Simulation summary

The N_O defect in Li₂O (P4₂/mnm, tetragonal) (1 out of 8) was studied in MACE-MPA-0 (machine-learned potential), where its energy of substitution equals 5.4 eV. Within r2SCAN+D3(BJ), a 2D sheet of NbMo₂S₂Se₄ (Cm, monoclinic) (N = 2 layers) is found to have a mean nearest-neighbor separation of 2.478 Å, a thickness t measured between outermost atomic centres of 9.684 Å and an average interlayer spacing of 6.297 Å. The (010) surface plane of LaCoC₂ (Cc, monoclinic) (t_film = 13.5 Å) was studied in PBEsol, where its specific surface energy equals 1.4 J m-2. Within r2SCAN, Si substituting for Sb (site 3 of 3) in GaBPSb (Cm) (1 in 6) is found to have a length of lattice vector a of 19.46 Å, a cell parameter along the b axis of 3.668 Å, a length of lattice vector c of 6.572 Å, a mean distance between the dopant and its 3 nearest neighbours of 2.094 Å and a volume change per atom of -3.209 %. Within r2SCAN, V substituting for Hf in HfPtZn (P-62m) (11.1% V) is found to have a length of lattice vector a of 7.195 Å, a length of lattice vector c of 3.371 Å, a mean distance between the dopant and its 11 nearest neighbours of 2.844 Å and a volume change per atom of -1.466 %. Within PBEsol, a neutral Cu vacancy in Hf4CuZn (P4/mcc) (24-atom cell) is found to have a near-Fermi-level density of states (DOS, window half-width ≈ 0.4 eV) of 1.056 states/eV per atom. The V_Sc (q = 0) defect in Sc₂CrSbO₈ (Cmmm, orthorhombic) (24-atom supercell, referenced to the pure elements) was studied in PBEsol (remark: doubtful), where its formation enthalpy equals 12.2 eV. The V_W (q = 0) defect (next to 6 Se) in WSeS (P6̄m2, hexagonal) (24-atom supercell, referenced to the pure elements) was studied in r2SCAN+rVV10, where its formation enthalpy equals 5.0 eV. Within PET-OMat-S (machine-learned potential), the V_Cl (q = 0) defect in MnN₄H₈Cl₂ (C2/m, monoclinic) (45-atom supercell, referenced to the pure elements) is found to have a formation enthalpy of 3.0 eV. Within DD-RSH-CAM, the Cl_Br (q = 0) defect in Cs₄Cl₃Br (I4/mmm, tetragonal) (32-atom simulation cell) is found to have a computed maximum gap around the Fermi energy of 7.971 eV and a computed E_gap (HOMO-LUMO) of 7.971 eV. Rh substituting for Ir (next to 6 Gd and 3 In) in GdIrIn (P31m) (1 in 9) was studied in HSE06, where its energy of substitution equals -0.3 eV. Within HSE12s, the (100) surface plane of Mg₂C₃ (Pnnm, orthorhombic) (t_film = 7.9 Å) is found to have an EA of 3.6 eV. Cu₄Al₂InBS₈ (C2, monoclinic) was studied in PBEsol, where its computed band gap equals 1.4 eV. thorium brannerite (ThTi₂O₆) was studied in r2SCAN+D3(BJ)-ATM (remark: doubtful: it includes the strain energy of another functional's geometry), where its formation energy equals -3.6 eV per atom. When it is measured, the formation enthalpy is -3097 kJ/mol (298 K, oxide melt drop solution calorimetry). Within r2SCAN, the Zr_Nb defect (15-fold site) in Nb₆Zn₇ (R3̄m, rhombohedral) (1 out of 24) is found to have an energy of substitution of -0.2 eV. Within r2SCAN, the Pt_Hf (q = 0) defect in Hf₂Pt₉Ga (P4/mmm, tetragonal) (24-atom supercell, referenced to the pure elements) is found to have a formation enthalpy of 5.2 eV.